First-principles data

## tetragonal ordered Ba0.25Ca0.75S [P4/mmm]
r²SCAN+rVV10 results
calculated V(∂Eg^dir/∂V): 2.59 eV
inverse volume compressibility: 56.3 GPa

## monoclinic CaCuCrS3 [P2_1/m]
DFT-r2SCAN results
calculated V(∂Eg^dir/∂V): -0.52 eV
logarithmic volume derivative of the magnetic moment: 0.30
inverse volume compressibility: 68.5 GPa

## Rb2Sb4S7 [P21/c]
r²SCAN+rVV10 results
calculated V(∂Eg^dir/∂V): -0.39 eV
inverse volume compressibility: 21.1 GPa

## monoclinic Ba2LaBiO6 [C2/m]
DFT-r2SCAN results
calculated V(∂Eg^dir/∂V): -6.71 eV
inverse volume compressibility: 114 GPa

## orthorhombic ordered SnSe0.5S0.5 [Pmn2_1]
r²SCAN+rVV10 results
calculated V(∂Eg^dir/∂V): 4.45 eV
inverse volume compressibility: 29.6 GPa

## monoclinic ferrous oxide [C2/m]
r²SCAN+U results
calculated V(∂Eg^dir/∂V): -2.52 eV
logarithmic volume derivative of the magnetic moment: 0.09
inverse volume compressibility: 143 GPa
observed: FeO (wustite, Fm-3m): bulk modulus 153 GPa (isothermal)

## BaCr2S4 [Pmmn]
DFT-r2SCAN results
calculated V(∂Eg^dir/∂V): 0.03 eV
logarithmic volume derivative of the magnetic moment: 0.34
inverse volume compressibility: 61.9 GPa

## bismuthinite (Bi2S3) [Pnma]
r²SCAN+rVV10 results
calculated V(∂Eg^dir/∂V): 1.78 eV
inverse volume compressibility: 33.7 GPa
observed: bulk modulus 36.6 GPa (pressure-volume equation of state)

## monoclinic La(SeO3)F [P2_1/m]
DFT-r2SCAN results
calculated V(∂Eg^dir/∂V): 4.35 eV
inverse volume compressibility: 27.8 GPa

## monoclinic CaNi2O4 [C2/c]
r²SCAN+U results
calculated V(∂Eg^dir/∂V): 0.07 eV
logarithmic volume derivative of the magnetic moment: 0.35
inverse volume compressibility: 86.3 GPa

## ScSnO2F [P4mm]
DFT-r2SCAN results
calculated V(∂Eg^dir/∂V): 6.02 eV
inverse volume compressibility: 37.8 GPa

## Bi4Ru6O19 [P1]
DFT-r2SCAN results
calculated V(∂Eg^dir/∂V): 0.70 eV
logarithmic volume derivative of the magnetic moment: 1.57
inverse volume compressibility: 80.7 GPa

## monoclinic PdAu2F8 [P2_1/c]
DFT-r2SCAN results
calculated V(∂Eg^dir/∂V): 0.81 eV
logarithmic volume derivative of the magnetic moment: -0.04
inverse volume compressibility: 23.6 GPa

## monoclinic CsTbP4O12 [P2_1]
DFT-r2SCAN results
remark: 4f levels left out
calculated V(∂Eg^dir/∂V): -2.04 eV
inverse volume compressibility: 57.2 GPa

## BaNd2Mo4O16 [C2/c]
DFT-r2SCAN results
remark: 4f levels left out
calculated V(∂Eg^dir/∂V): 1.18 eV
inverse volume compressibility: 49.3 GPa

## orthorhombic ordered W0.5Mo0.5S2 [Amm2]
r²SCAN+rVV10 results
calculated V(∂Eg^dir/∂V): 0.11 eV
inverse volume compressibility: 36.9 GPa

## rhombohedral boron monosulfide [R3m]
r²SCAN+rVV10 results
calculated V(∂Eg^dir/∂V): 2.80 eV
inverse volume compressibility: 32.1 GPa
observed: BS (rhombohedral r-BS, R-3m): bulk modulus 42.2 GPa (powder, 300 K, synchrotron X-ray diffraction in diamond anvil cell)

## monoclinic TiSi2O6 [C2/c]
DFT-r2SCAN results
calculated V(∂Eg^dir/∂V): -1.95 eV
inverse volume compressibility: 114 GPa

## spinel manganese thiochromite
DFT-r2SCAN results
calculated V(∂Eg^dir/∂V): 0.43 eV
logarithmic volume derivative of the magnetic moment: 0.36
inverse volume compressibility: 88.3 GPa

## C4H12Br4Se2Te [P21/c]
r²SCAN+rVV10 results
calculated V(∂Eg^dir/∂V): 0.77 eV
inverse volume compressibility: 9.7 GPa

## Zr(AsO4)F [C2/m]
DFT-r2SCAN results
calculated V(∂Eg^dir/∂V): -7.64 eV
inverse volume compressibility: 118 GPa

## monoclinic C15H12BrNO [P2_1]
r²SCAN+rVV10 results
calculated V(∂Eg^dir/∂V): 0.85 eV
inverse volume compressibility: 12.1 GPa

## Mg3CoO4 [Cmmm]
r²SCAN+U results
calculated V(∂Eg^dir/∂V): 1.18 eV
logarithmic volume derivative of the magnetic moment: 0.00
inverse volume compressibility: 173 GPa

## orthorhombic lead chlorobromide [Pnma]
r²SCAN+rVV10 results
calculated V(∂Eg^dir/∂V): -0.85 eV
inverse volume compressibility: 35.7 GPa

## tetragonal Ba3Fe2O5Te [P4/mmm]
DFT-r2SCAN results
calculated V(∂Eg^dir/∂V): -5.71 eV
logarithmic volume derivative of the magnetic moment: 0.09
inverse volume compressibility: 84.6 GPa

## monoclinic Ca2CrNbO6 [P2_1/c]
r²SCAN+U results
calculated V(∂Eg^dir/∂V): 0.53 eV
logarithmic volume derivative of the magnetic moment: 0.19
inverse volume compressibility: 182 GPa

## monoclinic C12H6MnN2O4 [C2/c]
r²SCAN+rVV10 results
calculated V(∂Eg^dir/∂V): 1.37 eV
logarithmic volume derivative of the magnetic moment: 0.03
inverse volume compressibility: 9.8 GPa

## monoclinic GeIr2Se5 [P2/m]
r²SCAN+rVV10 results
calculated V(∂Eg^dir/∂V): 3.18 eV
inverse volume compressibility: 39.4 GPa

## monoclinic Pd2As2O7 [C2/m]
DFT-r2SCAN results
calculated V(∂Eg^dir/∂V): -1.38 eV
inverse volume compressibility: 35.5 GPa

## AuAsTe2 [P2]
r²SCAN+rVV10 results
calculated V(∂Eg^dir/∂V): -0.32 eV
inverse volume compressibility: 24.7 GPa

## half-Heusler TiIrAs
DFT-r2SCAN results
calculated V(∂Eg^dir/∂V): -8.01 eV
inverse volume compressibility: 185 GPa

## ScAsO3 [C2/c]
DFT-r2SCAN results
calculated V(∂Eg^dir/∂V): -1.77 eV
inverse volume compressibility: 78.3 GPa